First-principles data

crystal; space group; experiment; theory; remark; result
MnIrSn; F-43m; -; PBE; -; spin moment of Mn 3.51 μB
full-Heusler GaVMn₂; -; ordered moment 1.28 μB (for Mn, with roughly 8% anti-site disorder, at 6 K, by neutron diffraction), ordered moment 0.71 μB (for V, 295 K, neutron diffraction at room temperature); vdW-DF-cx; -; "spin moment of Mn 1.31 μB; spin moment of V 0.66 μB"
L21 MnRu₂Si; -; -; PBEsol; -; spin moment of Mn 2.85 μB
Mn4Nb2O9; P-3c1; ordered moment 5 μB (trigonal, for Mn, 4.2 K); r²SCANh; -; spin moment of Mn 4.18 μB
mullite-type Mn₂BiO₅; -; -; LDA; -; spin moment of Mn 2.73 μB
wolframite-type MoMnO₄; P2/c; -; r²SCAN+U; -; spin moment of Mn 4.11 μB
orthorhombic MnSO₄; Cmcm; ordered moment 4.8 μB (for Mn, 4.2 K, neutron powder diffraction); HSE06+D3; D3 may have made this false; spin moment of Mn 4.24 μB
trigonal manganese zinc arsenide (Mn₂ZnAs₂); P3̄m1; -; r²SCAN+D3; D3 may have made this false; spin moment of Mn 3.96 μB
monoclinic manganese boride (MnB₄); P2₁/c; -; r²SCAN+D3; -; spin moment of Mn 0.72 μB
monoclinic Mn₂Al₃Si₃O₁₄H₃; P2₁/m; -; PBE+U; -; spin moment of Mn 4.29 μB
CuMnO2; C2/m; ordered moment 3.03 μB (for Mn, 4 K, neutron powder diffraction); HSE06+D3; -; spin moment of Mn 3.30 μB
hexagonal Mn₅Si₃; P6₃/mcm; ordered moment 2.3 μB (for Mn, the largest of the sites' moments); optB86b-vdW; -; spin moment of Mn 2.44 μB
MnAl2O4 spinel; Fd-3m; ordered moment 3.91 μB (cubic, for Mn, 4.2 K); LAK; -; spin moment of Mn 4.00 μB
hexagonal barium manganese oxide (BaMnO₃); P6₃mc; BaMnO3 (hexagonal, P63/mmc): ordered moment 3 μB (for Mn, 1.8 K); r²SCAN+rVV10; -; spin moment of Mn 2.38 μB
pyrite-type MnSe₂; -; ordered moment 5 μB (pyrite, for Mn); r²SCAN+D3; D3 may have made this false; spin moment of Mn 4.31 μB
tetragonal barium manganese arsenide (BaMn₂As₂); I4/mmm; ordered moment 3.9 μB (ThCr2Si2 type, for Mn); r²SCAN+rVV10; -; spin moment of Mn 3.90 μB